{"formula": "W2Fe5Al3", "sg": "R-3m", "xc": "DFT-r2SCAN", "V/N [Å³/atom]": 12.8}
{"formula": "Mn₂NiBi₂", "sg": "P4̄m2", "xc": "DFT-r2SCAN", "V/N [Å³/atom]": 21.3}
{"formula": "Eu₂AlTaO₆", "sg": "I4/m", "xc": "DFT-PBE", "V/N [Å³/atom]": 12.0}
{"formula": "RePN₄", "sg": "I4̄", "xc": "r2SCAN+rVV10", "V/N [Å³/atom]": 18.1}
{"formula": "Cs₂NaAl₃F₁₂", "sg": "R3̄m", "xc": "r2SCAN0", "V/N [Å³/atom]": 14.2, "experiment": "volume 14.44 Å³/atom (diffraction)"}
{"formula": "TiFe₄P₁₂", "sg": "Im3̄", "xc": "DFT-r2SCAN", "V/N [Å³/atom]": 13.5}
{"formula": "PrBS3", "sg": "P-1", "xc": "DFT-r2SCAN", "V/N [Å³/atom]": 23.6, "experiment": "PrBS3 (Pna21): volume 20.15 Å³/atom (295 K, diffraction)"}
{"formula": "LiGaB2O5", "sg": "P1", "xc": "DFT-r2SCAN", "V/N [Å³/atom]": 12.8}
{"formula": "NiRhCuSn", "sg": "F-43m", "xc": "DFT-r2SCAN", "V/N [Å³/atom]": 13.9}
{"formula": "PbSn₃", "sg": "P6̄m2", "xc": "DFT-r2SCAN", "V/N [Å³/atom]": 31.1}
{"formula": "NaGeVO₅", "sg": "Cc", "xc": "DFT-r2SCAN", "V/N [Å³/atom]": 11.9}
{"formula": "potassium aluminum hexahydride", "sg": "Fm3̄m", "xc": "DFT-HSE06", "V/N [Å³/atom]": 15.4}
{"formula": "CaLu₂Ag₂S₅", "sg": "R3m", "xc": "DFT-r2SCAN", "V/N [Å³/atom]": 22.6}
{"formula": "BaInGe", "sg": "P63/mmc", "xc": "DFT-r2SCAN", "V/N [Å³/atom]": 31.6}
{"formula": "tetragonal LiYO₂", "sg": "I4₁/amd", "xc": "DFT-r2SCAN", "V/N [Å³/atom]": 12.8, "experiment": "LiYO2 (P21/c): volume 12.87 Å³/atom (diffraction)"}
{"formula": "hexagonal triberyllium dinitride", "xc": "r2SCANh", "V/N [Å³/atom]": 6.7, "experiment": "Be3N2 (Ia-3): volume 6.75 Å³/atom (diffraction)"}
{"formula": "Ba₂MnZn₂P₂O₂", "sg": "I4/mmm", "xc": "DFT-r2SCAN", "V/N [Å³/atom]": 18.5}
{"formula": "Ti₃Ru₃Ge₂P", "sg": "P6̄2m", "xc": "DFT-r2SCAN", "V/N [Å³/atom]": 14.4}
{"formula": "PbSb2O6-type strontium metaantimonate", "xc": "DFT-HSE06", "V/N [Å³/atom]": 14.5, "experiment": "volume 14.35 Å³/atom (294 K, diffraction)"}
{"formula": "dichromium pentafluoride", "sg": "C2/m", "xc": "r2SCAN+U", "V/N [Å³/atom]": 14.4, "experiment": "Cr2F5 (C2/c): volume 12.85 Å³/atom (diffraction)"}
{"formula": "Th₇Ir₃", "sg": "P6₃mc", "xc": "DFT-r2SCAN", "V/N [Å³/atom]": 27.7}
{"formula": "MnFeAs", "sg": "P6̄2m", "xc": "DFT-PBE", "V/N [Å³/atom]": 13.0, "experiment": "volume 13.38 Å³/atom (diffraction)"}
{"formula": "RbAuTe", "sg": "Pmma", "xc": "r2SCAN+rVV10", "V/N [Å³/atom]": 35.4, "experiment": "volume 36.20 Å³/atom (diffraction)"}
{"formula": "AgPb₂YSe₄", "sg": "C2/m", "xc": "r2SCAN+rVV10", "V/N [Å³/atom]": 26.5}
{"formula": "NaRu2O4", "sg": "Pnma", "xc": "DFT-r2SCAN", "V/N [Å³/atom]": 10.6}
{"formula": "Na₄HgAs₂", "sg": "P6₃/mmc", "xc": "r2SCAN+rVV10", "V/N [Å³/atom]": 27.7}
{"formula": "Li₁₃Cu₂N₅", "sg": "P6/mmm", "xc": "DFT-r2SCAN", "V/N [Å³/atom]": 10.8}
{"formula": "CrCoSiP", "sg": "P2₁", "case": "nonmagnetic calculation", "xc": "DFT-r2SCAN", "V/N [Å³/atom]": 11.2}
{"formula": "NaAgCl₂", "sg": "R3̄m", "xc": "DFT-r2SCAN", "V/N [Å³/atom]": 21.7}
{"formula": "CsZr2N3", "sg": "I4/mmm", "xc": "DFT-PBE", "V/N [Å³/atom]": 16.7}
{"formula": "Zr₈Fe₄B", "sg": "Fd3̄m", "xc": "DFT-PBEsol", "V/N [Å³/atom]": 17.0}
{"formula": "(PBr3)(P4O9)", "sg": "R3m", "xc": "r2SCAN+D4", "V/N [Å³/atom]": 19.8}